rev-vdW-DF2 gives antiperovskite CMgNi3 a length of lattice vector a of 3.802 Å. In experiments on CMgNi3 (Pm-3m), a = 3.811 Å (295 K, time-of-flight neutron powder diffraction).
GGA-PBEsol predicts that monoclinic Hg3Te4Tl2 in C2/c has a length of lattice vector a of 12.598 Å, a cell length b of 7.430 Å, a lattice constant c of 13.607 Å and a crystallographic angle β of 118.31 °.
rev-vdW-DF2 predicts that fluorite-type BaF2 has a length of lattice vector a of 6.192 Å. Experiment gives BaF2 (Fm-3m) a = 6.199 Å (fluorite).
RPBE gives tetragonal GdRh2Si2 in I4/mmm a length of lattice vector a of 4.098 Å and a lattice constant c of 10.124 Å. Experimentally, GdRh2Si2 (I4/mmm) has a = 4.042, c = 9.986 Å (ThCr2Si2-type tetragonal, powder X-ray diffraction).
B3LYP gives KAg2SbS3 in P-1 a length of lattice vector a of 7.016 Å, a cell length b of 9.768 Å, a lattice constant c of 11.305 Å, an α of 92.07 °, a crystallographic angle β of 92.43 ° and a γ of 89.57 °.
HSEsol gives spinel Cr2MnS4 a length of lattice vector a of 10.053 Å. When it is measured, a = 10.11 Å (spinel).
PBE+D3 predicts that downeyite (O2Se) has a length of lattice vector a of 8.412 Å and a lattice constant c of 5.138 Å. When it is measured, a = 8.353, c = 5.051 Å (tetragonal).
vdW-DF3-opt2 predicts that tetragonal Au2Tm in I4/mmm has a length of lattice vector a of 3.663 Å and a lattice constant c of 8.913 Å. In the lab, it shows a = 3.648, c = 8.9 Å (MoSi2 type).
rVV10 gives HgIn2S4 thiospinel a length of lattice vector a of 11.097 Å. Experiment gives it a = 10.83 Å (spinel).
RPBE predicts that orthorhombic Ba2BiInS5 in Cmc21 has a length of lattice vector a of 4.246 Å, a cell length b of 18.893 Å and a lattice constant c of 13.241 Å. As measured, it has a = 4.253, b = 18.252, c = 12.685 Å (293 K, diffraction, on the paper's own axes).
revPBE predicts that Ba2SmInSe5 in Cmc21 has a length of lattice vector a of 4.367 Å, a cell length b of 19.588 Å and a lattice constant c of 13.637 Å. Experiment gives it a = 4.287, b = 18.805, c = 13.25 Å (153 K, diffraction, on the paper's own axes).
OFR2 gives triclinic AgBiP2S6 in P-1 a length of lattice vector a of 6.388 Å, a cell length b of 7.218 Å, a lattice constant c of 9.668 Å, an α of 93.22 °, a crystallographic angle β of 90.69 ° and a γ of 96.15 °. In the lab, it shows a = 6.383, b = 7.144, c = 9.537 Å (single crystal, 298 K, single-crystal X-ray diffraction, on the paper's own axes).